Simulation summary

With LDA, we obtain for SnGe3 [R3m, rhombohedral] (-0.5% axial strain in the [11-20] direction) a cell volume per atom of 24.5 A^3/atom.

With PBEsol+D3(BJ), we obtain for InTe [P63/mmc] a cell volume per atom of 33.9 A^3/atom. Measurements on InTe (Fm-3m) find a volume of 29.22 Å³/atom (diffraction).

With Tersoff (force field), we obtain for Ge2Si3 [R-3m, rhombohedral] (+4.5% isotropic strain within the (11-20) plane) a cell volume per atom of 22.4 A^3/atom.

With SevenNet-0 (machine-learned potential), we obtain for L10-ordered iron platinum (+0.5% isotropic strain within the (001) plane) a lowest optical phonon frequency at Γ (imaginary shown as negative) of 99.49 cm⁻¹.

Calculations on Au2Ag3Pd3In2 [Pm, monoclinic] (29% unlike-species pairs, Pm ordering) with PET-OMAD-S (machine-learned potential) yield a cell volume per atom of 17.0 A^3/atom.

With PBEsol, we obtain for BaScGeH [P3m1] (on the lattice of BaAlGeH) (remark: doubtful) a hole effective mass (harmonic mean over directions) of 1.171 m₀.

With LDA, we obtain for Sc2Ge2Te5 [P-3m1] a computed band gap of 0.71 eV.

Calculations on B1 lithium hydride (+1.6% axial strain in the [111] direction) with PBEsol yield a total energy per atom referenced to zero strain of 0.415 meV atom⁻¹ and a uniaxial stress (+ tensile, − compressive) of 1.618 GPa.